Computed values

| compound | space group | case | experiment | functional | remark | result |
|---|---|---|---|---|---|---|
| PbHfO3 | P4mm | - | PbHfO3 (perovskite, Pbam): band gap 3.4 eV (optical measurement) | HSE06@PBE | - | calculated minimum direct band gap 3.690 eV |
| C22H15Cl2O6P | No. 1 | - | - | HSE06+D3(BJ) | doubtful | electron effective mass 4.21 mₑ |
| Fe3Sn2 | R-3m | -3% biaxial strain in the (0001) plane | - | r²SCAN | - | calculated Eg 0.00 eV |
| stannite-type Cu2ZnSiS4 | - | (110) biaxial strain, ε = -1.6% | - | GGA-PBEsol | - | median optical transition energy E_med 5.377 eV; energy relative to the unstrained structure 4.696 meV atom⁻¹; average in-plane normal stress (+ tensile, − compressive) -2.594 GPa |
| SiGe2 | C2221 | - | - | r²SCAN | - | transverse elastic wave velocity in the polycrystal 3.550 km/s; θD from the mean sound velocity 428.9 K |
| TaCu2Al | No. 194 | - | - | SOGGA | - | calculated Eg 0.00 eV |
| GeS2 | No. 122 | - | volume 22.88 Å³/atom (diffraction) | MACE-MPA-0 (machine-learned potential) | - | volume 25.3 A^3/atom |
| NbPt2S4Te2 | No. 12 | - | - | r2SCAN+D3(BJ) | - | heat of formation -0.47 eV atom⁻¹ |
| Ag2CuAl4 | R3m | -2% biaxial strain in the (0001) plane | - | GGA-PBEsol | doubtful | density of states N(E) averaged over approximately EF ± 0.2 eV 0.285 states/eV per atom |
| Zr3Ir2Cu | No. 123 | at the lattice parameters of Zr3Co2Cu | - | vdW-DF-cx | - | density of states N(E) averaged over approximately EF ± 0.2 eV 0.727 states/eV per atom |
| Sc2PSe | Pmmn | - | - | PET-MAD-S 1.6 (machine-learned potential) | - | softest optical mode frequency at q = 0 (negative if unstable) 96.94 cm⁻¹ |
| CrAl3 | No. 139 | uniaxially strained by +2% along [001] | - | MACE-MPA-0 (machine-learned potential) | not the ground state | energy relative to the unstrained structure 2.297 meV atom⁻¹; uniaxial stress σ (positive in tension) 2.550 GPa |
| CuIn4AlTe8 | No. 111 | - | - | PBEsol+D3 | doubtful: it includes the strain energy of another functional's geometry | heat of formation -0.24 eV atom⁻¹ |
| Cr3Mg4Al4 | Cm | - | - | r²SCAN | - | net magnetization 1.03 Bohr magnetons per atom |
| Sr4AuAg3 | No. 25 | at the lattice parameters of Sr4AuZn3 | - | GGA-PBEsol | - | calculated Eg 0.00 eV |
| wakefieldite (YVO4) | - | - | band gap 3.8 eV (zircon, single crystal, optical absorption and reflectance) | HSE | - | calculated Eg 4.45 eV |
| Y2Pt6B | No. 225 | at the lattice parameters of Sc2Pt6B | - | PET-MAD-S 1.6 (machine-learned potential) | - | shear modulus (VRH average) 25.31 GPa; E_Hill 73.32 GPa; elastic stiffness coefficient c11 331.4 GPa; elastic stiffness coefficient c12 188.7 GPa; elastic stiffness coefficient c44 10.43 GPa; VRH Poisson's ratio 0.448 |
| YSc2S3 | P-3m1 | -1% uniaxial strain along [11-20] | - | GGA-PBEsol | - | volume 18.1 A^3/atom |
| Ba2PbTe3 | P-3m1 | - | - | LDA | - | elastic stiffness coefficient c13 35.80 GPa; elastic stiffness coefficient c33 58.94 GPa; elastic stiffness coefficient c44 36.78 GPa; VRH Poisson's ratio 0.290; longitudinal sound speed in the polycrystalline material 3.325 km/s; transverse elastic wave velocity in the polycrystal 1.808 km/s |
| CuInSiTe4 | I-4 | - | - | MACE-MPA-0 (machine-learned potential) | - | elastic stiffness coefficient c44 20.53 GPa; VRH Poisson's ratio 0.280; longitudinal sound speed in the polycrystalline material 2.967 km/s; transverse elastic wave velocity in the polycrystal 1.640 km/s; θD from the mean sound velocity 170.8 K |
| SnGeP4Te8 | No. 12 | - | - | rev-vdW-DF2 | - | heat of formation 0.07 eV atom⁻¹ |
| CaScZn2Ge2 | P-3m1 | - | - | r2SCAN-L | - | density of states N(E) averaged over approximately EF ± 0.2 eV 0.359 states/eV per atom |
| CaGeBr6 | Fm-3m | - | - | PET-MAD-S 1.6 (machine-learned potential) | - | softest optical mode frequency at q = 0 (negative if unstable) -49.90 cm⁻¹ |
| Nb5IrGa2 | No. 139 | - | - | GGA-PBEsol | without LO-TO splitting | highest-frequency Γ mode without LO–TO splitting 246 cm⁻¹ |